DFT results

crystal	symmetry	functional	bulk modulus [GPa]	experiment
MnGaAl	P4/nmm	r2SCAN	89	-
HfFe3Co8Ga4	No. 166	r2SCAN	193	-
LaPdCuSi2	I-4m2	r2SCAN	121	-
delafossite CuAlO2	R-3m	r2SCAN	188	bulk modulus 200 GPa (high-pressure X-ray diffraction)
Ti2CuSi2	No. 12	r2SCAN	158	-
InCl3	No. 12	r2SCAN	12	-
MgZn2Te2S	Imm2	r²SCAN+rVV10	54	-
Lu2Rh9B6	P6/mmm	r2SCAN	223	-
Li2CuAl2	R-3m	r2SCAN	70	-
MnSb2Se4	No. 12	r²SCAN+rVV10	29	-
Sc2Mg3Tl3	No. 123	r2SCAN	53	-
DyPt3Si2	No. 12	r2SCAN	180	-
Ca2MgSb2	No. 62	r²SCAN+rVV10	36	-
Sc8Ti9TaB36	No. 166	r2SCAN	233	-
CaNiGa4	No. 63	r2SCAN	77	-
Sr2Cr3As2O2	I4/mmm	r2SCAN	76	-
Zr2S3	No. 12	r2SCAN	84	-
LiPdPt6	No. 225	r2SCAN	230	-
CeNiB4	No. 139	r²SCAN+rVV10	202	-
Sr4Hf3TiO12	No. 2	r2SCAN	170	-
Hf3BN2	Immm	r2SCAN	241	-
Mg2Rh4GaGe	P4/mmm	r2SCAN	179	-
SrNdNi2Ge4	No. 38	r2SCAN	91	-
HfTeO5	No. 9	r2SCAN	118	-
Fe5Ge	No. 12	r2SCAN	171	-
CuCd6	No. 63	r2SCAN	66	-
AgCuHgSiSe4	I-4	r2SCAN	60	-
Ta4BTe8	Pbam	r2SCAN	23	-
LaZn4Ga3	P4/mmm	r²SCAN+rVV10	81	-
TlBiTe2	No. 166	r²SCAN+rVV10	35	-
Tb3Zn2	No. 139	r²SCAN+rVV10	57	-
LaAuTl2	No. 139	r²SCAN+rVV10	62	-